EuIr3Ge7 (R-3c): calculated and measured properties

Lattice constant c: calculated: PBE+U 21.08 Å | expt.: 20.758 Å (X-ray powder diffraction)
Lattice constant a: calculated: PBE+U 7.991 Å | expt.: 7.884 Å (X-ray powder diffraction)